DFT results

## ordered Sb₂Se₀.₅Te₂.₅, neutral Sb on the Te site (Sb_Te) (site 1 of 3) in a sheet, supercell of 20 atoms
r2SCAN+rVV10 results
calculated widest gap near the Fermi level: 0.750 eV
calculated gap between filled and empty levels: 0.000 eV

## SnGeSi2O8 in P-4, neutral Ge-on-Si antisite, 24-atom cell
AM05 results
calculated widest gap near the Fermi level: 3.848 eV
calculated gap between filled and empty levels: 3.848 eV

## monoclinic Ge1 O4 Zr1 in C2/c, monoclinic
GW (G₀W₀@r2SCAN) results
calculated widest gap near the Fermi level: 5.969 eV
calculated gap between filled and empty levels: 5.969 eV

## MgCd5S2Te4 in P1, Hg substituting for Cd (site 4 of 5), 1 in 10
DD-r2SCANH+SOC results
calculated widest gap near the Fermi level: 1.259 eV
calculated gap between filled and empty levels: 1.259 eV

## wolframite InTaO₄
PBEsol+U results
calculated widest gap near the Fermi level: 3.611 eV
calculated gap between filled and empty levels: 3.611 eV

## monoclinic Ba2 Si1 Te4 in P2₁/m, monoclinic, Sr substituting for Ba (Sr_Ba) (site 2 of 2), site fraction 1/8
evGW0@r2SCAN results
calculated widest gap near the Fermi level: 2.266 eV
calculated gap between filled and empty levels: 2.266 eV

## monoclinic Ba2 La1 Nb1 O6 in C2/m, monoclinic, Mn substituting for Nb (Mn_Nb), site fraction 1/4
HSE06 results
calculated widest gap near the Fermi level: 2.911 eV
calculated gap between filled and empty levels: 0.524 eV
net spin moment of the cell: 2 μB
largest spin moment on one atom: 2.668 μB

## 4H-SiC in P6₃mc, hexagonal, Cd substituting for Si (Cd_Si) (site 2 of 2), site fraction 1/16
PBEsol results
remark: doubtful: the moment doesn't fit the electron count, so bands are partly filled on this k-mesh
calculated widest gap near the Fermi level: 1.062 eV
calculated gap between filled and empty levels: 0.000 eV
experiment: undoped SiC (4H polytype, P63mc): band gap = 3.26 eV

## monoclinic Li2 Nb1 O3 in C2/m, monoclinic, Sb substituting for Nb (Sb_Nb), site fraction 1/6
r2SCAN results
calculated widest gap near the Fermi level: 2.038 eV
calculated gap between filled and empty levels: 0.958 eV

## cubic Cl6 Fr2 Si1 in Fm-3m, cubic
HISS results
calculated widest gap near the Fermi level: 5.474 eV
calculated gap between filled and empty levels: 5.474 eV

## RbNaMg2P2 in P4mm, Ba substituting for Rb, 1 in 8
r2SCAN results
calculated widest gap near the Fermi level: 1.664 eV
calculated gap between filled and empty levels: 0.000 eV

## LiNbO3-type LiTaO₃, Ga substituting for Ta (Ga_Ta), Ga doping level: 12.5%
GW (G₀W₀@r2SCAN) results
calculated widest gap near the Fermi level: 3.236 eV
calculated gap between filled and empty levels: 1.660 eV
experiment: undoped LiTaO3 (R3c): band gap = 4.7 eV

## monoclinic Cd1 Cu2 S3 Se1 Sn1 in Cm, monoclinic, neutral S on the Se site (S_Se), supercell of 32 atoms
HSE06 results
remark: doubtful
calculated widest gap near the Fermi level: 1.011 eV

## Li4Cl3Br in Pm-3m, Hg substituting for Li (next to 6 Cl), 1 in 16
r2SCAN0 results
calculated widest gap near the Fermi level: 3.056 eV
calculated gap between filled and empty levels: 2.026 eV
net spin moment of the cell: 1 μB
largest spin moment on one atom: 0.473 μB

## orthorhombic Al4 Ba1 S7 in Pmn2₁, orthorhombic, Se substituting for S (Se_S) (site 3 of 4), site fraction 1/14
DD-RSH-CAM results
calculated widest gap near the Fermi level: 4.765 eV
calculated gap between filled and empty levels: 4.765 eV

## monoclinic In2 S7 Sn3 in P2₁/m, monoclinic, neutral S vacancy defect (Vac_S) (site 2 of 7), supercell of 48 atoms
MS1 results
calculated widest gap near the Fermi level: 0.845 eV
calculated gap between filled and empty levels: 0.845 eV

## trigonal Al5 As1 Ga1 P5 in P3m1, trigonal, neutral P on the As site (P_As), supercell of 48 atoms
HSE06 results
calculated widest gap near the Fermi level: 2.066 eV
calculated gap between filled and empty levels: 2.066 eV

## orthorhombic Ga2 Se2 Sr1 Te2 in Cccm, orthorhombic
r2SCAN results
calculated widest gap near the Fermi level: 1.283 eV
calculated gap between filled and empty levels: 1.283 eV

## orthorhombic I4 Na3 Tl1 in Cmmm, orthorhombic
LDA+SOC results
calculated widest gap near the Fermi level: 2.736 eV
calculated gap between filled and empty levels: 2.736 eV

## rhombohedral ordered Sn₀.₅GeSi₁.₅N₄ in R-3m, rhombohedral, neutral Ge on the Si site (Ge_Si), supercell of 28 atoms
HSE06 results
calculated widest gap near the Fermi level: 3.378 eV
calculated gap between filled and empty levels: 3.378 eV

## tetragonal H5 K3 Pd1 in P4/mbm, tetragonal, Ag substituting for K (Ag_K) (10-fold site), site fraction 1/12
HISS results
calculated widest gap near the Fermi level: 4.523 eV
calculated gap between filled and empty levels: 4.523 eV

## orthorhombic Ba2 Ca1 F6 in Immm, orthorhombic
HSE06 results
calculated widest gap near the Fermi level: 8.657 eV
calculated gap between filled and empty levels: 8.657 eV

## tetragonal O5 Si1 Sr3 in P4/ncc, tetragonal
HSE06 results
calculated widest gap near the Fermi level: 5.496 eV
calculated gap between filled and empty levels: 5.496 eV

## orthorhombic K1 Mg1 Si1 Te4 Tl1 in I222, orthorhombic, P substituting for Te (P_Te), site fraction 1/16
r2SCAN+D3(BJ)-ATM results
calculated widest gap near the Fermi level: 1.261 eV
calculated gap between filled and empty levels: 0.532 eV

## α-Cs₂CdI₄
DD-r2SCANH results
calculated widest gap near the Fermi level: 5.206 eV
calculated gap between filled and empty levels: 5.206 eV

## tetragonal SrTiO₃, Ir substituting for Ti (Ir_Ti), site fraction 1/8
PBEsol results
calculated widest gap near the Fermi level: 0.959 eV
calculated gap between filled and empty levels: 0.000 eV
experiment: undoped SrTiO3 (perovskite, I4/mcm): band gap = 3.26 eV (single crystal, 3 K, optical absorption)

## Ca2SnS4 in Pbam, neutral H interstitial, 28-atom cell
LDA results
remark: doubtful: the result may have an error that comes from the set-up or the analysis
calculated widest gap near the Fermi level: 0.579 eV
experiment: undoped Ca2SnS4 (orthorhombic): band gap = 2.32 eV

## La2HfZrO7 in Imma, neutral Hf vacancy, 44-atom cell
HSE03 results
calculated widest gap near the Fermi level: 3.208 eV
calculated gap between filled and empty levels: 0.626 eV
net spin moment of the cell: 4 μB
largest spin moment on one atom: 0.769 μB

## ferroelectric LiNbO3 in R3c
HSE06 results
calculated widest gap near the Fermi level: 5.042 eV
calculated gap between filled and empty levels: 5.042 eV
experiment: band gap = 4.2 eV (trigonal, single crystal)

## InGa6P4As3 in Cm
HISS results
calculated widest gap near the Fermi level: 2.035 eV
calculated gap between filled and empty levels: 2.035 eV

## monoclinic Ga1 N6 Sc2 Y3 in Cm, monoclinic, C substituting for N (C_N) (next to 2 Ga, 3 Sc and 1 Y), site fraction 1/18
HSE06 results
calculated widest gap near the Fermi level: 1.364 eV
calculated gap between filled and empty levels: 0.000 eV

## triclinic Sb1 Sc1 Se1 Te2 in P1, triclinic
r2SCAN+D3(BJ) results
calculated widest gap near the Fermi level: 0.552 eV
calculated gap between filled and empty levels: 0.552 eV